Calculated properties

When unstrained Pb7Bi4Se13 (C2/m) is measured, the optical gap is 0.23 eV (at an unstated temperature, by diffuse reflectance). At the DFT (PBEsol) level, Pb7Bi4Se13 in C2/m (under uniaxial strain of -1% in the [100] direction) shows a calculated lowest direct bandgap of 0.388 eV.

When unstrained BN (hexagonal, P63/mmc) is measured, the band gap is 6.4 eV (approximate). According to GW (G0W0 from PBE), hexagonal BN (biaxial ε∥ = +3%, (0001) plane) has a calculated energy band gap of 4.8 eV.

At the DFT (PBE) level, CsLiCdF4 in P4/mmm shows a theoretical density of 3.712 g/cc, an average nearest-neighbor distance ⟨dNN⟩ of 2.385 Å, a cell parameter a of 4.402 Å, a cell length c of 7.576 Å and an average Cd-site bond length (6 nearest neighbors) of 2.200 Å.

According to HSE06@PBE, cubic perovskite KZnF3 (under uniaxial strain of -2% in the [001] direction) has a calculated energy band gap of 6.3 eV.

According to DFT (PBEsol), PtPd2NiSi4 in Pm (biaxial ε∥ = +1.5%, (001) plane) has a N(E) within ~0.2 eV of EF of 0.275 states/eV per atom, an elastic strain energy of 4.791 meV per atom and a mean in-plane stress σ∥ (positive = tensile) of 3.665 GPa.

At the DFT (PBE) level, rhombohedral Sb in R-3m (under 8 GPa pressure) (remark: doubtful) shows a N(E) within ~0.2 eV of EF of 0.194 states/eV per atom.

According to DFT (PBEsol), B4 MgSe has a volume per atom of 26 Å³ per atom.

At the DFT (PBEsol) level, La2TaSbO8 in Cm (biaxial ε∥ = -1%, (010) plane) shows a cell parameter a of 14.49 Å, a b of 3.979 Å, a cell length c of 5.538 Å, a theoretical density of 7.367 g/cc, an average nearest-neighbor distance ⟨dNN⟩ of 2.021 Å and a minimum distance from O to its nearest neighbors of 1.883 Å.

At the PET-OMAD-S (machine-learned potential) level, Ta2P3 in Pnma shows a wavenumber of the lowest-lying optical phonon at the Brillouin zone centre (negative if imaginary) of 42.65 cm^-1.

According to DFT (PBEsol), Ti3Co2NiSi3 in Amm2 (under uniaxial strain of -3% in the [100] direction) has a volume per atom of 13 Å³ per atom.

At the r2SCAN meta-GGA level, CaCr2Si2O8 in P-3c1 shows a largest local magnetic moment (spin contribution) of 2.800 μ_B.

As measured, unstrained KTa0.5Nb0.5O3 (alloy) has a band gap of 3.6 eV. At the DFT (PBE) level, K2TaNbO6 in P4/mmm ([110], [001] shear strain component = +1.5%) shows a calculated energy band gap of 1.5 eV.